Ge$_{2}$SSe (No. 6), +2% (001) biaxial strain
functional: HSE06@PBE
calculated minimum direct band gap: 1.726 eV
observed: unstrained Ge2SSe (alloy, Pnma): smallest direct gap 1.38 eV (polarised absorption and photoreflectance)

Cr3Mn3O8 (P-1)
functional: PBE+U
ΔH$_{f}$: -2.25 eV/atom

WTaAg2 (Imm2)
functional: AM05
electronic density of states near the Fermi level (within about 0.2 eV): 0.956 states/eV per atom
average v$_{F}$: 2.690 10⁵ m/s

In$_{2}$ClBr, free-standing 2D crystal, biaxially strained in plane by +3%
functional: HSE06@PBE
calculated bandgap energy: 3.11 eV

Cu2CoSnSe4 (Fmm2)
functional: LDA
net spin moment: 0.00 μ_B/atom

In5Ga3Te8 (P3m1)
functional: MACE-MPA-0+D3(BJ) (machine-learned potential)
ΔH$_{f}$: -0.29 eV/atom

MoFeNi2P2 (Amm2), +2% biaxial strain in the (001) plane
functional: PBEsol
volume: 11.6 A^3/atom

Mg2ZnHgSTe3 (Pmm2)
functional: PBEsol+D3(BJ)
calculated minimum direct band gap: 0.625 eV

RbTcO$_{4}$ (No. 88), at 3 GPa
functional: r²SCAN
electron effective mass: 2.32 m₀

GaAl6PAs6 (Imm2)
functional: PBEsol
calculated bandgap energy: 1.34 eV

Sn$_{5}$Ge$_{4}$Si (No. 8)
functional: PBEsol
volume: 28.0 A^3/atom

diamond (C)
functional: PBE
electron effective mass: 0.40 m₀
observed: electron mass 0.386 m_e (diamond, single crystal, conductivity, time-resolved cyclotron resonance)

Co$_{2}$Ag (No. 164)
functional: EAM (force field)
Voigt–Reuss–Hill shear modulus: 51.58 GPa
VRH Young's modulus: 139.2 GPa
C$_{11}$: 238.4 GPa
C$_{12}$: 117.9 GPa
C$_{13}$: 103.9 GPa
C$_{33}$: 255.2 GPa

AgZn$_{2}$GaS$_{4}$ (No. 31)
functional: PBEsol
crystal density: 4.481 g cm⁻³
mean distance to the closest neighbouring atom: 2.327 angstrom
unit-cell edge length a: 7.741 angstrom
b: 6.603 angstrom
cell length c: 6.330 angstrom
average distance from the Zn site to its 4 nearest neighbors: 2.327 angstrom

InScN$_{2}$ (No. 33)
functional: PET-OMAD-S (machine-learned potential)
volume: 14.8 A^3/atom

HfNiSi4 (R-3m)
functional: PBE
electronic density of states near the Fermi level (within about 0.2 eV): 0.322 states/eV per atom